DFT results

spinel Sn3N4 (space group Fd-3m, no. 227); r2SCAN+rVV10; bulk modulus K 192 GPa; vs expt.: bulk modulus = 158 GPa (powder, high-pressure X-ray diffraction in argon)